DFT results

According to DD-RSH-CAM, Si₂HCl₅ (P2₁/c, No. 14) has a theoretical band-gap energy of 8.47 eV.
According to r²SCAN0, Cu2Ga2Se2TeS (P1) has a theoretical band-gap energy of 2.33 eV.
At the HSE06 level, SrFe₂S₆ (P-31m, No. 162) shows a theoretical band-gap energy of 0.00 eV.
According to GW (G0W0@r²SCAN), C₁₀H₄Cl₂N₂S (P-1, No. 2) has a theoretical band-gap energy of 3.54 eV.
According to HSE06, Hg₃SSe₂ (P3m1, No. 156) (uniaxially strained by -1% along [0001]) has a theoretical band-gap energy of 0.00 eV.
At the GW (G0W0@r²SCAN) level, ordered In₀.₂Ga₀.₈P₀.₂As₀.₈ (R3m, No. 160) (at 4 GPa) shows a theoretical band-gap energy of 1.31 eV.
At the GW (G0W0@HSE06) level, beta-acetonitrile (C₂H₃N) (Cmc2₁, No. 36) (at 4 GPa) shows a theoretical band-gap energy of 9.96 eV.
At the r2SCAN level, Rb3AuGe4 (Pmmn) shows a theoretical band-gap energy of 1.07 eV.
According to HSE06, Bi₂CN₂O₂ (P-3m1, No. 164) has a theoretical band-gap energy of 2.92 eV.
According to GW (G0W0@HSE06), W₂MoSe₆ (P-6m2, No. 187) (+0.75% biaxial strain parallel to (0001)) has a theoretical band-gap energy of 1.55 eV.
At the HSE06 level, NaSrRhF₆ (P312, No. 149) (+1.6% biaxial strain parallel to (0001)) shows a theoretical band-gap energy of 4.65 eV.
According to M06-2X, wadsleyite (Mg₂SiO₄) (Imma, No. 74) (+2.4% biaxial strain parallel to (001)) has a theoretical band-gap energy of 9.65 eV. Experimentally, unstrained Mg2SiO4 (forsterite, Pnma) has a band gap of 8.8 eV.
According to TASK, TlHBr2 (I4/mcm) has a theoretical band-gap energy of 4.44 eV.
At the PBEsol level, Y2NiAl4Ge2 (I4/mmm) shows a theoretical band-gap energy of 0.00 eV.
At the PBEsol level, WIr₄Ag₃ (I4/mmm, No. 139) shows a theoretical band-gap energy of 0.00 eV.
At the HSE06+D3 level, TeAsBr (P3m1, No. 156) shows a theoretical band-gap energy of 1.50 eV.
At the r2SCAN level, ordered Si₀.₅Sn₀.₅ (Cm, No. 8) (-1.5% biaxial strain parallel to (001)) shows a theoretical band-gap energy of 0.00 eV.
At the HSE06 level, SrCdGeSe4 (Ama2) shows a theoretical band-gap energy of 2.45 eV. Measurements on SrCdGeSe4 (Ama2) find a band gap of 1.9 eV (orthorhombic).
At the DSH level, ZnSiPBi (Cc, No. 9) shows a theoretical band-gap energy of 0.90 eV.
According to HSE06, Nb₄Zn₃ (P6/mmm, No. 191) (using the Nb₄Al₃ cell parameters) has a theoretical band-gap energy of 0.00 eV.
At the vdW-DF3-opt2 level, Cu4HfZrSe6 (Pm) shows a theoretical band-gap energy of 0.29 eV.
According to SCAN+rVV10, LaCo₁₂B₆ (R-3m, No. 166) has a theoretical band-gap energy of 0.00 eV.
According to HSE06+D3, ordered BiInTe₁.₅S₁.₅ (Pm, No. 6) has a theoretical band-gap energy of 0.96 eV.
At the HSE06 level, Sc₅Sb₄Se (I4/m, No. 87) (using the Sc₅Sb₄Te cell parameters) shows a theoretical band-gap energy of 0.00 eV.
According to HSE06, ordered NbMo₂.₅W₂.₅ (P2/c, No. 13) (biaxially strained by +1% in the (001) plane, cell otherwise fixed) has a theoretical band-gap energy of 0.00 eV.
According to r2SCAN, P9Se4S2 (P-1) has a theoretical band-gap energy of 0.00 eV.
At the HSE06 level, Al₄N₂PAs (Cm, No. 8) shows a theoretical band-gap energy of 0.00 eV.
At the PBEsol level, ZrNiGe₄ (P4/mmm, No. 123) (biaxially strained by +2% in the (001) plane, cell otherwise fixed) shows a theoretical band-gap energy of 0.00 eV.
According to LAK, RbKSnCl₆ (I-4, No. 82) has a theoretical band-gap energy of 3.33 eV.
At the HSE03 level, Ir2As3N (P21) (on the lattice of Ir2P3N) shows a theoretical band-gap energy of 0.70 eV.
According to HSE06, Mg₃S₂Te (P-3m1, No. 164) (uniaxially strained by -2% along [11-20]) has a theoretical band-gap energy of 0.61 eV.
At the GW (G0W0@HSE06) level, ZnSnO₃ (Amm2, No. 38) shows a theoretical band-gap energy of 2.88 eV. When ZnSnO3 (R-3) is measured, the band gap is 3.7 eV (powder, optical absorption).